compound, space group, system, functional, remark, result, lab value
free pair of neutral lithium and titanium atoms, -, "lowest electronic state found, relative to the separate atoms", scalar-relativistic MP2, not checked against measurements, interaction energy at a separation of 0.07 Å 8449.4 eV; interaction energy at a separation of 0.1 Å 5010.0 eV; interaction energy at a separation of 0.125 Å 3537.7 eV; interaction energy at a separation of 0.15 Å 2630.0 eV; interaction energy at a separation of 0.2 Å 1595.1 eV; interaction energy at a separation of 0.25 Å 1029.8 eV, -
the reaction Rh(C2H4)(Cp)* → Rh(C2H4)* + (Cp)* on Rh(211), -, -, harmonic transition-state theory on rev-vdW-DF2, "this method missed its lab check on barriers; no saddle, as the path falls straight to the products", log₁₀ of the forward rate constant kf (s⁻¹) at 200 °C 12.6; log₁₀ of the forward rate constant kf (s⁻¹) at 300 °C 12.7; log₁₀ of the forward rate constant kf (s⁻¹) at 400 °C 12.7; base-10 logarithm of the per-site reverse rate constant in s⁻¹ at 300 °C and unit coverages 6.3, -
adsorbed Sc atom on Sc/Si-terminated ScSi(010) (CrB structure), -, "ideal cut, lowest-energy termination", RPBE, not checked against measurements; uses lower magnetic states in which it wasn't relaxed, ΔEf^eff vs. stoichiometric bulk at 300 °C 2.61 eV, -
Y3Ni6Ga2, Im-3m, r2SCAN structure, r²SCAN + Boltzmann transport with a constant relaxation time, this method missed its lab check on Hall coefficients for a constant mean free path, ordinary low-field Hall coefficient RH at 295 K (negative for electrons) -8.12 ×10⁻¹⁰ m³/C, -
Al substituting for Si at the (112)[1-10] symmetric tilt grain boundary in C11b MoSi2, -, "substituting on the most compressed Si site, one solute atom per 0.82 nm²", r2SCAN, not checked against measurements, "solute binding energy relative to a substitutional site in bulk MoSi2, negative if bound 0.06 eV", -
wurtzite Al0.83Sc0.17N doped with 12.5% Y on the cation sites, -, "stress-free, one quasi-random Al34Sc8Y6N48 cell", PBEsol, the same calculation in r2SCAN+rVV10 missed its lab check, high-frequency dielectric constant perpendicular to the c axis 5.40; ε∞ parallel to c 5.66, -
gas-phase ion-pair formation e⁻ + AlCl2(OPh) → AlCl(OPh)⁺ + Cl⁻ + e⁻, -, -, PBE0-D3(BJ)//ωB97X-D3(BJ), not checked against measurements, thermodynamic threshold energy at 0 K 8.90 eV, -
the reaction HI* + O* → OH* + I* on Mo(110), -, -, harmonic transition-state theory on r²SCAN+rVV10//rev-vdW-DF2, the same calculation in rev-vdW-DF2 missed its lab check on barriers, "lg(kf/s⁻¹) at 200 °C, site-normalised, unit coverages 11.8; lg(kf/s⁻¹) at 300 °C, site-normalised, unit coverages 12.0; lg(kf/s⁻¹) at 400 °C, site-normalised, unit coverages 12.1; base-10 logarithm of the per-site reverse rate constant in s⁻¹ at 300 °C and unit coverages 0.3", -
fluorite-type cobalt disilicide, Fm-3m, -, rev-vdW-DF2, -, average volume per atom 12.8 Å3/atom, volume 12.87 Å³/atom (diffraction)
a-SiO2 with a surface OH coverage of 4.1 per nm², -, "reaction [C6H6N]* + MoO2Cl2 → Cl* + [C6H6N]MoO2Cl at a full inhibitor layer of aniline (bound by aniline + OH* → C6H6N* + H2O; 3.4 per nm²), less one molecule per cell,, 1.45 nm² cell", r²SCAN+rVV10, not checked against measurements; one patch of a glass that a learned potential made; the slab has a lower form, saddle-point energy relative to the isolated reactants 0.78 eV; surface reaction barrier starting from the adsorbed state 1.53 eV; reaction energy from the separated reactants to the adsorbed products -0.07 eV; ΔEr for non-interacting reactants going to non-interacting products 0.73 eV, -
"hexagonal SiC (4H, P6₃mc) containing 3.8×10²⁰ Ge atoms/cm³ in place of 0.781% of the C atoms", -, "periodic array of neutral dopants, site beside 4 Si (quasi-cubic), at the undoped r2SCAN lattice, site symmetry 3m, no spin-orbit coupling", LAK on r²SCAN geometries, "not checked against measurements; another form is close in energy, and other methods may prefer it; the valence band edge is ill-defined", valence band edge shift due to doping (lowest split component) -0.068 eV; VBM spectral weight (lowest split component) 76 %; dopant-induced energy shift of the second-lowest-lying state split from the valence-band edge 0.447 eV; spectral weight (SW) of the second lowest of the levels split from the top of the valence band 19 %, -
water attack on cluster-modeled SiCN (Si(OH)3-NHSi(CH3)3) with Si-N bond rupture in aqueous solution, -, "3 further explicit waters, in pure water, associative path", PBE0-D3(BJ)/SMD//B3LYP-D4, this method missed its lab check, "free energy of the pre-reaction complex with respect to the isolated reactants at 25 °C 5.9 kJ mol⁻¹; ΔG‡(TS1) relative to separated reactants (Si–O formation + 2 H transfers, 25 °C) 77.2 kJ mol⁻¹; ΔG(separated reactants → intermediate adduct) at 25 °C 20.4 kJ mol⁻¹; Gibbs energy at 25 °C of the second transition state, where the silicon–nitrogen bond breaks, referenced to infinitely separated reactants 28.4 kJ mol⁻¹; free energy of the product complex with respect to the isolated reactants at 25 °C -26.2 kJ mol⁻¹", -